DFT results

r2SCAN+rVV10 run on Mo₃NH₃ [R3̄m], (0001) surface finished: γ_surf = 0.24 J m⁻²
r²SCAN run on AgHgVO4 [C2/c], (010) surface finished: γ_surf = 0.29 J m⁻²
r²SCAN run on Ti2Nb2W2HgBi [Cmcm] finished: magnetic moment per atom = 0.00 μB per atom
HSE06 run on Ga₂ZrSe₄ [P3m1] finished: formation energy from the elements = -1.06 eV atom⁻¹
r²SCAN run on Ni4O3 [P4/mmm] finished: largest atom-resolved magnetic moment = 1.57 μB, magnetization = 0.00 T, absolute value of the spin polarization at E_F = 0.00 %, E(lowest non-FM order) − E(FM) = -127 meV per magnetic atom
r²SCAN run on Li₂Mg₃₀Zn₈O₃₉ [P4̄m2], neutral O vacancy (V_O), O-rich conditions finished: formation energy E_f = 5.38 eV
r2SCAN+rVV10 run on delafossite CuInO₂ [R3̄m] finished: incompressibility = 144 GPa
r²SCAN run on Ba7Ca16BeBr48 [P31m] finished: formation energy from the elements = -2.29 eV atom⁻¹
r²SCAN run on Cu₃MoAsSe₃ [I4̄3m] finished: magnetic moment per atom = 0.00 μB per atom
r²SCAN run on Li₇Ta₁₁N₁₆ [P2/c] finished: volume = 9.8 Å³ per atom
r2SCAN+rVV10 run on Ba₃GeI₂ [C2/m] finished: volume = 43.5 Å³ per atom [expt.: Ba3GeI2 (Fddd): volume = 43.70 Å³/atom (diffraction)]
r²SCAN run on Ag2ScS2Cl [P-3m1], (10-10) surface (remark: perhaps lowered by a distortion) finished: γ_surf = 0.29 J m⁻²
r²SCAN run on CoNiSi4 [P4/mmm] finished: modulus of elasticity in shear = 88 GPa, modulus of elasticity = 228 GPa
r2SCAN+U run on RhVO₄ [Cmcm], (201) surface finished: γ_surf = 1.39 J m⁻²
PBEsol run on NiB [P63/mmc] finished: formation energy from the elements = -0.02 eV atom⁻¹ [expt.: NiB (orthorhombic, Cmcm): formation enthalpy = -46.4 kJ/mol (298 K)]
r²SCAN run on Ta₃Au₂C₂ [R3̄m], (0001) surface finished: work function φ = 4.36 eV
r²SCAN run on Tl2Mn2O7 [Fd-3m] finished: modulus of elasticity in shear = 89 GPa, modulus of elasticity = 232 GPa
r2SCAN+rVV10 run on CdSnAs2 [Pbam], face: (0 2 1) finished: mean surface energy of the equilibrium morphology = 0.51 J m⁻², surface area fraction of the dominant form on the equilibrium crystal shape = 38 %, ECS flatness = 1.73, particle elongation (Gibbs–Wulff construction) = 1.01, equilibrium morphology sphericity = 0.87, energy of formation of a 5 nm nanocrystal = 0.000 eV atom⁻¹
r²SCAN run on HfVB4 [Immm] finished: density = 8.42 g/cm³, E_hull (compound itself excluded from the hull) = 77 meV/atom, crystal binding energy relative to isolated atoms = 6.81 eV atom⁻¹, total DOS at the Fermi energy = 0.26 per eV per atom
r2SCAN+rVV10 run on GeSi₇ [I4̄2m] finished: density = 2.75 g/cm³, crystal binding energy relative to isolated atoms = 4.72 eV atom⁻¹
r2SCAN+rVV10 run on KNaSn2O3 [P213] finished: density = 4.49 g/cm³, E_hull (compound itself excluded from the hull) = 84 meV/atom, crystal binding energy relative to isolated atoms = 4.09 eV atom⁻¹
r²SCAN run on CsSc₄S₆ [P2₁/m] finished: calculated E_gap = 0.00 eV
r2SCAN0 run on MgO [Pm3̄m] finished: calculated E_gap = 5.81 eV [expt.: MgO (Fm-3m): band gap = 7.67 eV (ground-state structure, not zinc-blende; at Γ)]
HSE06 run on RbBaCuSnSe₄ [I4̄] finished: calculated E_gap = 1.60 eV